DFT results

Crystal & Symmetry & Case & Theory & Remark & Result & experimental value \\
\hline
BaSnN$_2$ & I$\bar{4}$2d & - & HSE06 & - & atomic volume 18.4 Å³ per atom & - \\
NbVO$_5$ & P4/nmm & at 9 GPa & B1WC & - & calculated direct band gap 3.086 eV & - \\
RbAuSe$_2$ & P4/mbm & - & PBEsol & - & bulk modulus 23 GPa & - \\
ZnCdAl2Ga2O8 & C2/m & - & r2SCAN & - & electron effective mass m* 0.29 m₀ & - \\
Cd$_4$HgZnTe$_6$ & P3m1 & - & r2SCAN & without LO-TO splitting & top zone-centre optical mode 180 1/cm & - \\
TaNbAsP & Pc & - & SevenNet-l3i5 (machine-learned potential) & - & atomic volume 16.9 Å³ per atom & - \\
Ti$_4$SbN$_2$S & P$\bar{6}$m2 & - & MACE-MPA-0 (machine-learned potential) & - & atomic volume 13.3 Å³ per atom & - \\
SnPbSi & P$\bar{3}$m1 & - & SCAN+rVV10 & - & formation energy from the elements 0.31 eV atom⁻¹ & - \\
PbZrF$_6$ & Fm$\bar{3}$m & - & r2SCAN & - & direction-averaged hole mass m$_h$ (harmonic mean) 0.705 m₀ & - \\
Cs$_2$SnCl$_2$I$_2$ & I4/mmm & +0.8% biaxial strain in the (100) plane & HISS+SOC & - & calculated energy band gap 2.13 eV & unstrained Cs2SnCl2I2 (I4/mmm): optical gap = 2.62 eV \\
Cu3In2RhO6 & C2/m & - & PBEsol & - & electron effective mass m* 0.59 m₀ & - \\
BaPt$_4$In & F$\bar{4}$3m & - & LDA & - & formation energy from the elements -0.51 eV atom⁻¹ & - \\
ScInN2 & P3m1 & -4.5% uniaxial strain along [1-100] & PET-OMat-S (machine-learned potential) & - & energy relative to the unstrained structure 13.56 meV/atom; stress along the uniaxial loading direction (positive for tension) -5.966 GPa & - \\
NbPd & P4/mmm & - & HSE06 & - & DOS near E$_F$ (about ±0.4 eV) 0.579 states/eV per atom & - \\
Pb2Zn2Se3Te & Pm & - & LDA & - & atomic volume 27.0 Å³ per atom & - \\
ZrPbTeSe$_6$ & Cm & - & r2SCAN & - & VRH shear modulus G 11.53 GPa; aggregate Young's modulus Y (VRH) 29.14 GPa; maximum phonon frequency at Γ (simulation cell) 228.3 1/cm; Poisson's ratio (Hill) 0.264; longitudinal wave speed c$_L$ in a polycrystal 2.489 km s⁻¹; shear sound speed (polycrystalline) 1.409 km s⁻¹ & - \\
KAuSe & Cmcm & - & LDA & - & calculated energy band gap 1.65 eV & - \\
phi-AgIn$_2$ & - & -3% biaxial strain in the (110) plane & PBEsol & - & DOS near E$_F$ (about ±0.2 eV) 0.378 states/eV per atom; average in-plane stress (tensile positive) -2.197 GPa & - \\
Pd2AgGa & P4/mmm & - & r2SCAN+SOC & - & DOS near E$_F$ (about ±0.4 eV) 0.284 states/eV per atom & - \\
AgLiIn$_2$Se$_4$ & I$\bar{4}$ & - & PET-OMat-S (machine-learned potential) & - & second-order elastic constant C$_{44}$ 19.53 GPa; Poisson's ratio (Hill) 0.328; longitudinal wave speed c$_L$ in a polycrystal 3.329 km s⁻¹; shear sound speed (polycrystalline) 1.685 km s⁻¹; Debye temperature from elastic constants 185.1 K & - \\
Zn$_4$SbPN$_6$ & Cm & - & MACE-MPA-0 (machine-learned potential) & without LO-TO splitting & top zone-centre optical mode 818 1/cm & - \\
LaSeO$_3$H & P2$_1$/m & - & r2SCAN+D4 & - & low-frequency dielectric constant 9.6 & - \\
AlAsS$_4$ & I$\bar{4}$ & - & LDA & doubtful: it relaxed to a cell whose proportions differ from the given one's by over 8% & atomic volume 21.8 Å³ per atom & - \\
Ga$_4$Te$_3$Se$_3$ & P1 & - & HSE06 & - & calculated direct band gap 2.053 eV & - \\